First-principles data

Formula	Symmetry	System	Theory	Remark	Result	experiment
ordered AlAs0.5Sb0.5	P3m1	-	WC	doubtful: it includes the strain energy of another functional's geometry	formation energy from the elements -0.26 eV per atom	-
IrTi	Cmmm	(001) in-plane biaxial strain of +0.75%	MACE-MPA-0 (machine-learned potential)	-	total energy per atom referenced to zero strain 2.042 meV per atom; average of the two in-plane principal stresses (tension taken as positive) 2.921 GPa	-
NaLi2PBr6	R-3	-	PET-OMat-S (machine-learned potential)	-	lowest zone-center optical phonon frequency (negative if imaginary) 68.28 cm-1	-
tetragonal WO3	P4/ncc	-	HSE06	-	formation energy from the elements -2.12 eV per atom	WO3 (P21/c): formation enthalpy -842.9 kJ/mol